Task: estimate the r²SCAN+D3(BJ)-ATM result for CuO<sub>6</sub>Sc<sub>3</sub> in P-1, No. 2.
Answer: calculated direct band gap 1.167 eV

Q: What does HSE06 give for AcCsF<sub>4</sub> in P4/mmm, No. 123?
A: The calculated direct band gap is 8.219 eV.

Q: What does TPSSh give for SSe<sub>4</sub>Sn<sub>6</sub>Te in P3m1, No. 156 (on the lattice of Ge6SSe4Te) (remark: doubtful: the gap is so narrow that the bands may be crossed or inverted)?
A: The calculated direct band gap is 0.453 eV.

Task: estimate the N12-SX result for IO<sub>6</sub>PtRb in P312, No. 149 (-1.6% biaxial strain in the (11-20) plane).
Answer: calculated direct band gap 4.000 eV

Q: What does SCAN give for AlGaN<sub>2</sub> in R3m, No. 160?
A: The calculated direct band gap is 3.158 eV.

Task: estimate the HISS+SOC result for BaPb<sub>4</sub>SrTe<sub>6</sub> in C2/m, No. 12 (-3.6% uniaxial strain along [010], other dimensions held) (remark: doubtful: the step to a band edge, which was taken from another method's bands, may not hold here).
Answer: calculated direct band gap 1.084 eV

Q: What does PBEsol0 give for HfS2 in Pca21?
A: The calculated direct band gap is 2.936 eV.

Task: estimate the HSE06 result for barium indate (Ba<sub>2</sub>In<sub>2</sub>O<sub>5</sub>) in I-42m, No. 121.
Answer: calculated direct band gap 3.317 eV
Experimentally, Ba2In2O5 (Ima2) has an optical gap of 2.94 eV (at an unstated temperature, by diffuse reflectance spectroscopy, on a polycrystal).